Calculated properties

Within r2SCAN+U, A-site-ordered perovskite Cu3Mn4ThO12 is found to have a calculated VBM–CBM gap of 0.0 eV.
Li2CeF6 in P-31m, #162 was studied in HSE06 hybrid DFT, where its calculated VBM–CBM gap equals 5.1 eV.
Within r2SCAN meta-GGA, Hg2GaWO6 in Imm2 (no spin) is found to have a calculated VBM–CBM gap of 1.5 eV.
Ni2ZrGa in R-3m, #166 was studied in r2SCAN meta-GGA, where its calculated VBM–CBM gap equals 0.0 eV. As measured, Ni2ZrGa (Fm-3m) has a band gap of 0 eV (a metal, no gap).
BaBiTeS2 in P2_1/c, #14 was studied in HSE06 hybrid DFT, where its calculated VBM–CBM gap equals 0.0 eV.
CsScSe2 in R-3m, #166 was studied in GW (G0W0@r2SCAN), where its calculated VBM–CBM gap equals 2.9 eV.
Within r2SCAN meta-GGA, Li2Ni12P7 in P-6, #174 is found to have a calculated VBM–CBM gap of 0.0 eV.
Within HSE06 hybrid DFT, GdAlWO6 in P-31c, #163 is found to have a calculated VBM–CBM gap of 4.7 eV.
double perovskite Ca2CrTaO6 was studied in r2SCAN+U, where its calculated VBM–CBM gap equals 2.8 eV.
Mg5Si2Te in P4/nmm, #129 was studied in HSE06 hybrid DFT, where its calculated VBM–CBM gap equals 0.9 eV.
Within HSE06 hybrid DFT, ReNCl4 in I4, #79 is found to have a calculated VBM–CBM gap of 1.9 eV.
Within r2SCAN meta-GGA, Li6ZnGe2 in P3m1, #156 is found to have a calculated VBM–CBM gap of 0.0 eV.